Calculated properties

Calculations on In3PSb2 in Imm2 with DFT (LDA) yield an atomic volume of 30.0 Å³/atom.
With PBEsol+D3, we obtain for GaAl2P3 in P3m1 an atomic volume of 20.3 Å³/atom.
With MACE-MPA-0+D3(BJ) (machine-learned potential), we obtain for Al2SeS in P-3m1 an atomic volume of 23.1 Å³/atom.
With AM05, we obtain for Ag3Fe in Fm-3m an atomic volume of 15.6 Å³/atom.
With PET-OMat-S (machine-learned potential), we obtain for FeCoPtNi in Pm (under uniaxial strain of -0.75% in the [100] direction) an atomic volume of 12.4 Å³/atom.
With DFT-PBEsol, we obtain for GeSc2Se2Te2 in Imm2 (under uniaxial strain of +0.5% in the [010] direction) an atomic volume of 25.4 Å³/atom.
Calculations on CaV2As2 in P-3m1 with DFT-PBE yield an atomic volume of 19.7 Å³/atom.
With DFT-PBEsol, we obtain for Sc5AlN6 in P4/mmm an atomic volume of 10.8 Å³/atom.
Calculations on BaB6 in Pm-3m (+3% (111) biaxial strain) with PET-OMat-S (machine-learned potential) yield an atomic volume of 11.7 Å³/atom. Experimentally, unstrained BaB6 (Pm-3m) has a volume of 11.11 Å³/atom (diffraction).
With DFT-r2SCAN, we obtain for natisite-type Li2TiSiO5 (+0.75% (001) biaxial strain) an atomic volume of 10.1 Å³/atom.
With DFT-PBE, we obtain for Hg6SSe5 in Cm an atomic volume of 30.2 Å³/atom.
With DFT-PBE, we obtain for PtNiSi2 in Pm an atomic volume of 13.9 Å³/atom.